## In2SeS2 (space group P-3m1, trigonal)
r2SCAN+rVV10 results
volume: 25.5 Å³ per atom

## B2AsP (space group Pna21), interstitial H
r2SCAN+rVV10 results
volume that one added H atom takes up: 8.3 Å³
change of the cell's net moment with one H atom added: 0.99 μB

## Ba6Ti3Te2O18 (space group Imm2, orthorhombic)
r2SCAN meta-GGA results
shear modulus: 57 GPa
Young's modulus: 138 GPa

## B20 CoGe(201) surface
r2SCAN meta-GGA results
surface energy: 1.23 J/m²

## Ti2MnFe(211) surface (space group Fm-3m, cubic)
r2SCAN meta-GGA results
work function: 3.71 eV

## In2(CN2)3 (space group R-3c)
HSE06 hybrid DFT results
calculated band gap: 3.37 eV

## Ti2CN (space group I4_1/amd, tetragonal)
r2SCAN meta-GGA results
formation energy: -1.51 eV per atom

## SrAl2O4 (space group P2_1, monoclinic)
r2SCAN meta-GGA results
volume: 13.7 Å³ per atom
measured: volume = 13.71 Å³/atom (diffraction)

## Na18PtV5Cl36 (space group P2, monoclinic)
HSE06 hybrid DFT results
calculated band gap: 1.69 eV

## Hf3Pd6In (space group P4/mmm, tetragonal)
r2SCAN meta-GGA results
density: 12.41 g/cm³
energy above competing phases: 23 meV/atom
cohesive energy: 5.38 eV/atom
states at Fermi level: 0.64 per eV per atom

## TiSiO2F4 (space group Cmme, orthorhombic)
HSE06 hybrid DFT results
formation energy: -3.25 eV per atom

## GeAs2O7 (space group P-1), (011) surface
band alignment in G0W0 (on r2SCAN's bands) results
ionisation energy by G0W0: 11.51 eV
electron affinity by G0W0 at the most stable face: 5.56 eV